First-principles data

With DFT-PBEsol, we obtain for TiN-gated stack of 1.9-nm-thick HfO2 on 0.7-nm-thick SiO2 whose oxygen layer contains 2 N and whose contact plane contains 2 Al and 2 Ga a work of separation of 5.22 J/m².
Experimentally, CdCa2As2 (Cmc21) has a band gap of 1.0 eV (UV/vis absorption). With DFT-HSE06, we obtain for orthorhombic CdCa2As2 [#36] a calculated least direct gap of 1.58 eV.